Q: What does r2SCAN+U give for Na2CoCl4 (space group Fd-3m)?
A: The volume is 23.5 Å3/atom.

Task: estimate the r2SCAN+rVV10 result for pyrite-type PtP2 (space group Pa-3).
Answer: volume 15.5 Å3/atom
Measurements on it find a volume of 15.40 Å³/atom (diffraction).

Q: What does r2SCAN+D4 give for P4S14 (space group P1)?
A: The volume is 27.8 Å3/atom.

Task: estimate the r2SCAN+rVV10 result for Li3SbS3 (space group R3c).
Answer: volume 19.5 Å3/atom